Computed values

GdScO2 (R-3m) / GGA-PBEsol / length of lattice vector a: 3.599 Å / cell length c: 18.15 Å / crystal density: 5.730 g/cm³ / nearest-neighbor distance averaged over all atoms: 2.072 Å / shortest Gd nearest-neighbour distance: 2.322 Å / longest Gd–X distance (X = first-shell neighbor): 2.322 Å
InGa<sub>3</sub>As<sub>2</sub>Sb<sub>2</sub> (R3m, #160) / PET-OMat-S (machine-learned potential) / G<sub>VRH</sub>: 18.81 GPa / Young's modulus (Voigt–Reuss–Hill average): 49.67 GPa / elastic constant C<sub>11</sub>: 79.14 GPa / elastic constant C<sub>12</sub>: 27.61 GPa / elastic constant C<sub>13</sub>: 27.07 GPa / elastic constant C<sub>33</sub>: 94.46 GPa
ZrTi<sub>3</sub>Si<sub>4</sub> (Cm, #8), -1% uniaxial strain parallel to [100] / r²SCAN (remark: without LO-TO splitting) / ω<sub>max</sub>(Γ): 468 cm⁻¹
La<sub>2</sub>GaSi<sub>2</sub> (P4/mbm, #127), in the Y<sub>2</sub>GaSi<sub>2</sub> lattice / LDA (VWN) / theoretical E<sub>g</sub>: 0.00 eV
Ca<sub>4</sub>Ag<sub>3</sub>AuSb<sub>4</sub> (Imm2, #44) / HSE / volume per atom: 25.9 Å³/atom
Fe2Co3Mn (P4mm) / SevenNet-0 (machine-learned potential) / wavenumber of the lowest-lying optical phonon at the Brillouin zone centre (negative if imaginary): 110.0 cm⁻¹
Mg<sub>6</sub>Au<sub>2</sub>Pd (P-3m1, #164) / rMS-RPBEl / enthalpy of formation: -0.48 eV atom⁻¹
L12 FePd3 (Pm-3m), +4.5% biaxial strain in the (110) plane / GGA-PBEsol / magnetization M: 1.07 μB/atom [expt.: unstrained FePd3 (Pm-3m): saturation moment per atom 1.147 μB (experimental moment per unit cell)]
YOs<sub>2</sub>GeAs (I4mm, #107) / HSE / enthalpy of formation: -0.56 eV atom⁻¹
KNa<sub>2</sub>Ag<sub>3</sub>SbP (R3m, #160) / PET-OMAD-S (machine-learned potential) / wavenumber of the lowest-lying optical phonon at the Brillouin zone centre (negative if imaginary): 54.61 cm⁻¹
Sc<sub>2</sub>PtPd (P4/mmm, #123) / optB88-vdW / volume per atom: 18.0 Å³/atom
Mo<sub>4</sub>N<sub>3</sub> (R-3m, #166) / HSE / enthalpy of formation: -0.04 eV atom⁻¹
Sb<sub>2</sub>S<sub>2</sub>Te (R-3m, #166), ε<sub>biax</sub> = -0.75% in the (0001) plane / HSE06+D3(BJ) / theoretical E<sub>g</sub>: 1.24 eV
LaNiCuZn (R3m, #160) / HSE / volume per atom: 19.0 Å³/atom
CuPN2 (I-42d), -2.4% biaxial strain in the (110) plane / CAM-B3LYP / theoretical E<sub>g</sub>: 6.50 eV
CaMgTe<sub>2</sub> (R-3m, #166) / WC / harmonic mean of the directional hole effective masses: 0.325 mₑ
tetradymite-type Bi<sub>2</sub>Te<sub>2</sub>Se (R-3m, #166), -1.5% uniaxial strain parallel to [1-100] / optB86b-vdW / volume per atom: 32.5 Å³/atom
HfTe (I4<sub>1</sub>md, #109), under +6.75% shear between [110] and [001] / LDA+SOC / strain-induced change in total energy: 18.16 meV atom⁻¹ / σ<sub>shear</sub>: 3.914 GPa
La2NiZn (Amm2), -1.5% biaxial strain in the (001) plane / r2SCAN+SOC / average DOS within approximately ±0.2 eV of the Fermi level: 0.896 states/eV per atom / mean magnitude of the group velocity on the Fermi surface: 2.465 10⁵ m/s
Cu2ZnSiSSe3 (Cm) / r2SCAN+D3(BJ) / harmonic mean of the directional hole effective masses: 0.400 mₑ
CaMgGa<sub>3</sub> (I-4m2, #119) / DFT-LDA / enthalpy of formation: -0.41 eV atom⁻¹
Si<sub>4</sub>C<sub>3</sub>Ge (P-43m, #215), under 1.5 GPa pressure / GGA-PBEsol / theoretical E<sub>g</sub>: 0.00 eV
rutile HfO<sub>2</sub> (P4<sub>2</sub>/mnm, #136), ε<sub>biax</sub> = -2% in the (001) plane / HSE / theoretical E<sub>g</sub>: 5.76 eV [expt.: unstrained HfO2 (monoclinic, P21/c): band gap 5.7 eV]
Sn<sub>2</sub>Sb<sub>2</sub>Te<sub>5</sub> (Cm, #8) / r2SCAN+SOC / enthalpy of formation: -0.15 eV atom⁻¹